Task: estimate the vdW-DF2 result for Na3Li(SO4)2·6H2O (space group #161).
Answer: bulk elastic modulus 33 GPa

Task: estimate the r2SCAN+rVV10 result for Ta4AlC3 MAX phase (remark: the same as without the splitting, since it is a metal in r²SCAN+rVV10).
Answer: highest zone-center phonon frequency with LO-TO splitting 686 cm^-1

Q: What does PBE+D3 give for rock salt MgS?
A: The ε(0) is 14.0.
When MgS (Fm-3m) is measured, the static permittivity is 11 (rock salt).

Task: estimate the BLYP result for RuIn3 (space group P42/mnm).
Answer: E_form -0.13 eV/atom

Q: What does B3LYP give for K2CrO4 (space group Pnma)?
A: The calculated band gap is 4.84 eV.

Q: What does LC-ωPBE give for Ag2GeS3 (space group #36) (r2SCAN-optimized structure)?
A: The calculated smallest valence-to-conduction band separation at the same k-point is 6.63 eV.
Experiment gives Ag2GeS3 (Cmc21) a smallest direct gap of 2.13 eV (powder, UV-vis diffuse reflectance).

Q: What does r2SCAN+rVV10 with independent particles and r2SCAN+rVV10's gap, where absorption reaches 1 per μm give for chalcopyrite ZnSnAs2 (using the r2SCAN-rVV10 relaxed structure)?
A: The calculated optical band gap energy is 0.55 eV.
As measured, it has a band gap of 0.73 eV.

Q: What does PBE0 give for NaCl-type SrSe?
A: The calculated smallest valence-to-conduction band separation at the same k-point is 4.42 eV.
In the lab, it shows a smallest direct gap of 4.47 eV (NaCl type, single crystal, 2 K, direct gap at X point).